Computed values

With SOGGA, we obtain for K₃NaMoWO₈ (space group P3m1, trigonal) (ε_[112̄0] = -0.5%, uniaxial) a volume of 17.0 Å³/atom.
With r2SCAN, we obtain for Zr₂AuC (space group R3̄m, rhombohedral) a resistivity times mean free path, ρλ (in the basal plane) of 11.00 10⁻¹⁶ Ω m² and a resistivity times mean free path, ρλ (along c) of 17.86 10⁻¹⁶ Ω m².
Calculations on YSeCl (space group F-43m) with DD-r²SCANH yield a calculated smallest direct gap of 3.877 eV and a median energy of the optical transitions of 7.108 eV.
With r2SCAN, we obtain for Sc4PS3 (space group Pm-3m) a density of states within about 0.4 eV of the Fermi level of 0.438 states/eV per atom, a shear modulus (Hill average) of 64.51 GPa, a Young's modulus (Hill average) of 160.9 GPa, a highest zone-centre vibration of the computed cell of 347.1 cm⁻¹, an energy of mixing from ScS and ScP in the Fm-3m structure of -39.56 meV/atom and a Poisson's ratio (Hill average) of 0.247.
With r2SCAN, we obtain for Mn₃Pd₂PtNi₆ (space group C2/m, monoclinic) a volume of 12.5 Å³/atom.
With HSE06, we obtain for CdZn₂In₂O₆ (space group R3m, rhombohedral) (at a pressure of 5 GPa) a volume of 13.0 Å³/atom.
With HSE06, we obtain for Cs₄KClI₄ (space group Immm, orthorhombic) a volume of 54.1 Å³/atom.
Experimentally, unstrained KNbO3 (Amm2) has a volume of 12.94 Å³/atom (diffraction). With optB88-vdW, we obtain for orthorhombic perovskite KNbO₃ (biaxial ε∥ = -1.6%, (010) plane) a volume of 13.0 Å³/atom.
With r2SCAN, we obtain for Zn₄SSe₂Te (space group C2/m, monoclinic) a density of states within about 0.2 eV of the Fermi level of 0.114 states/eV per atom.
With HSE06, we obtain for TiIr₄Al₃ (space group I4/mmm, tetragonal) (remark: doubtful: it relaxed to a cell whose proportions differ from the given one's by over 8%) a lowest optical phonon at the zone centre (negative if imaginary) of 110.6 cm⁻¹.
With r2SCAN, we obtain for Mg₂PAt (space group I4̄2d, tetragonal) a lowest optical phonon at the zone centre (negative if imaginary) of 49.21 cm⁻¹, a mean electronic relative permittivity of 5.189, a long-wavelength refractive index (mean over directions) of 2.278 and a birefringence (extraordinary less ordinary index) of -0.045.
With HSE06, we obtain for Ag₂CdPbTe₄ (space group I4̄2m, tetragonal) a calculated band gap of 0.00 eV.
With optPBE-vdW, we obtain for K₂Li₄PSb (space group Pmm2, orthorhombic) a calculated smallest direct gap of 0.794 eV.
With r2SCAN, we obtain for PbCaF₄ (space group P4/mmm, tetragonal) (remark: without LO-TO splitting) a highest zone-center phonon frequency of 371 cm-1.
Calculations on HfZrVN₂ (space group R3m, rhombohedral) (fixed HfZrNbN₂ cell) with PBEsol yield a phonon-limited resistivity at 300 K of 43.1 μΩ cm.
With rigid-ion Morse (force field), we obtain for Li₂ZrO₃ (space group Cmmm, orthorhombic) a volume of 11.0 Å³/atom.